{"formula": "orthorhombic TlHgCl3", "sg": "Pnma, no. 62", "xc": "DFT (PBEsol)", "a-axis length [Å]": 9.146, "b-axis length [Å]": 4.302, "c-axis lattice parameter [Å]": 13.870, "experiment": "a = 9.16, b = 4.355, c = 14.04 Å (powder X-ray diffraction, on the paper's own axes)"}
{"formula": "rhombohedral nickel orthotellurate", "sg": "R3, no. 146", "xc": "rev-vdW-DF2", "cell volume per atom [Å3/atom]": 10, "experiment": "volume = 10.37 Å³/atom (292 K, diffraction)"}